DFT results

crystal, symmetry, system, functional, remark, result, measured
GaInSb2, No. 26, -, HSE06, -, calculated smallest direct gap 0.362 eV; reciprocal of the direction-averaged inverse hole effective mass 0.063 m_e, "Ga0.5In0.5Sb (alloy, F-43m): band gap 0.43 eV, hole mass 0.23 m_e (polycrystal, 2.8e+18 carriers per cm³, 300 K, p-type, infrared reflectivity)"
K2MgGeS4, C2, "(100) surface, 3.5 Å film", HISS+SOC, -, calculated smallest direct gap 3.667 eV, -
Rh2O3(II)-type Ga2O3, -, "(0 1 0) slab, 10.0 Å thin film", HSE06, -, calculated smallest direct gap 2.708 eV, "bulk Ga2O3 (β, C2/m): smallest direct gap 4.9 eV (ARPES)"
AgCuIn2Se4, No. 121, "(1 0 0) slab, 11.8 Å thin film", r2SCAN+D3(BJ), -, calculated smallest direct gap 0.548 eV, "AgCuIn2Se4 (alloy, I-42d): band gap 1.09 eV (film, 300 K, optical transmission)"
CdCu2GeSSe3, No. 8, "(0 1 0) slab, 12.0 Å thin film", r2SCAN+D3(BJ), -, calculated smallest direct gap 0.921 eV, -
BiO4V, No. 60, -, HISS, -, calculated smallest direct gap 4.449 eV, -
AsFeTe, No. 14, "(1 0 0) slab, 11.2 Å thin film", N12-SX, -, calculated smallest direct gap 1.655 eV, -
In2GaAl2As5, Imm2, "(010) surface, 4.1 Å film", HISS+SOC, -, calculated smallest direct gap 2.468 eV, -
Ca3N6W2, -, "(101) slab, ca. 8 Å thick, in the ordered crystal's own setting, outermost N sites occupied by P", PBEsol, -, calculated smallest direct gap 0.743 eV, -
RhAsS, P213, "(110) surface, 8.1 Å film", HSE06, -, calculated smallest direct gap 0.579 eV, -
Cd4HgSe5, No. 160, -, PBEsol, doubtful: the gap is so narrow that the bands may be crossed or inverted, calculated smallest direct gap 0.018 eV, -
Cs2I4Te, No. 139, "(1 0 1) slab, 6.4 Å thin film", PBEsol, -, calculated smallest direct gap 1.787 eV, -
Ir2NbSb2Y, No. 31, "(0 1 0) slab, 9.0 Å thin film", revTPSS, doubtful: the gap is so narrow that the bands may be crossed or inverted, calculated smallest direct gap 0.134 eV, -
Rb4GaI5, I4, "(100) surface, 5.6 Å film", HSE06, -, calculated smallest direct gap 3.613 eV, -
InGa3Te2Se2, Cm, -, HSE06+D3, -, calculated smallest direct gap 0.972 eV, -
AgAuCa4N2, No. 38, -, HISS, doubtful: the gap is so narrow that the bands may be crossed or inverted, calculated smallest direct gap 0.306 eV, -
Cl4Cs2Mg, No. 139, "(0 0 1) slab, 8.4 Å thin film", TPSS, -, calculated smallest direct gap 5.023 eV, -
Cd3SSeTe, No. 44, "(1 0 0) slab, 4.4 Å thin film", PBEsol, -, calculated smallest direct gap 1.632 eV, -
SSeSn, No. 186, -, PBE0@PBE, -, calculated smallest direct gap 2.459 eV, -
Br3FrRb2, No. 164, "(10-10) slab, 17.1 Å thin film", HSE06, -, calculated smallest direct gap 3.929 eV, -
CsPdTe, No. 12, "(0 1 0) slab, 6.9 Å thin film", HSE06, -, calculated smallest direct gap 0.955 eV, -
BaSr2Sc2O6, I4/mmm, -, HSE06, -, calculated smallest direct gap 3.382 eV, -
GeSi2Sn, No. 42, "(0 1 0) slab, 14.5 Å film with H-terminated surfaces", EV93, -, calculated smallest direct gap 0.783 eV, -
Ge2Sc2Se5, No. 8, "(0 1 0) slab, 10.9 Å thin film", HSE06, -, calculated smallest direct gap 2.192 eV, -